Simulation summary

With r²SCAN+rVV10, we obtain for RbCoTiTe$_{3}$ (P2$_{1}$/m) an atomic volume of 29.2 Å^3/atom.
With DFT-r2SCAN, we obtain for RaGd$_{2}$PdO$_{5}$ (P4/mbm) an atomic volume of 14.6 Å^3/atom.
With r²SCAN+rVV10, we obtain for C$_{6}$H$_{2}$N$_{2}$S$_{2}$ (P-1) an atomic volume of 13.3 Å^3/atom. In experiments on C6H2N2S2 (P-1), the volume is 14.27 Å³/atom (296 K, diffraction).
Calculations on Mg$_{3}$ZnBi (P2$_{1}$/m) with DFT-r2SCAN yield an atomic volume of 23.0 Å^3/atom.
Calculations on Sr2Ag3Zn2 (C2/m) with DFT-r2SCAN yield an atomic volume of 23.6 Å^3/atom.
Calculations on KCuOsBr$_{6}$ (P312) with r²SCAN+rVV10 yield an atomic volume of 29.8 Å^3/atom.
Calculations on Hf$_{2}$Al$_{3}$Ge$_{2}$ (C2/m) with DFT-r2SCAN yield an atomic volume of 17.2 Å^3/atom.
With DFT-r2SCAN, we obtain for Tl$_{2}$PbMnO$_{6}$ (R3) an atomic volume of 13.7 Å^3/atom.
With DFT-r2SCAN, we obtain for TiAuZnAl (Pmmm) an atomic volume of 15.6 Å^3/atom.
Calculations on Fe4PdPt5 (P4/mmm) with DFT-r2SCAN yield an atomic volume of 14.2 Å^3/atom.
With DFT-r2SCAN, we obtain for NaCaOF (P4/mmm) an atomic volume of 13.1 Å^3/atom.
Calculations on La$_{8}$As$_{3}$PSe$_{4}$ (R-3m) with r²SCAN+rVV10 yield an atomic volume of 28.6 Å^3/atom.
Calculations on lanthanum silver oxysulfide (P4bm) with DFT-r2SCAN yield an atomic volume of 19.0 Å^3/atom. In the lab, LaAgOS (P4/nmm) shows a volume of 18.53 Å³/atom (diffraction).
Calculations on C$_{4}$H$_{2}$CsN$_{3}$O$_{4}$ (P2$_{1}$/c) with r²SCAN+rVV10 yield an atomic volume of 12.1 Å^3/atom. As measured, it has a volume of 12.92 Å³/atom (298 K, diffraction).
With r²SCAN+rVV10, we obtain for Bi$_{2}$Sn$_{2}$Se$_{5}$ (P-3m1) an atomic volume of 28.1 Å^3/atom.
Calculations on PbP6N12H4 (Fmm2) with DFT-r2SCAN yield an atomic volume of 10.8 Å^3/atom.
Calculations on C$_{18}$H$_{12}$N$_{2}$O (Pc) with r²SCAN+rVV10 yield an atomic volume of 9.4 Å^3/atom.
With DFT-r2SCAN, we obtain for LaMgGeF (P4/nmm) an atomic volume of 20.1 Å^3/atom.
With DFT-r2SCAN, we obtain for ScNbAl2 (P4/mmm) an atomic volume of 17.7 Å^3/atom.
Calculations on Sc3PtIn3Sn2 (P-62m) with DFT-r2SCAN yield an atomic volume of 22.2 Å^3/atom.
Calculations on Pb2CeS4 (Pbam) with r²SCAN+rVV10 yield an atomic volume of 26.5 Å^3/atom.
Calculations on Na$_{5}$CuF$_{8}$ (Cmmm) with DFT-r2SCAN yield an atomic volume of 13.7 Å^3/atom.
Calculations on Na$_{3}$MnIn$_{3}$Cl$_{8}$ (R-3m) with r²SCAN+U+rVV10 yield an atomic volume of 26.9 Å^3/atom.
With DFT-r2SCAN, we obtain for La$_{8}$RuRh$_{5}$ (I-4) an atomic volume of 25.8 Å^3/atom.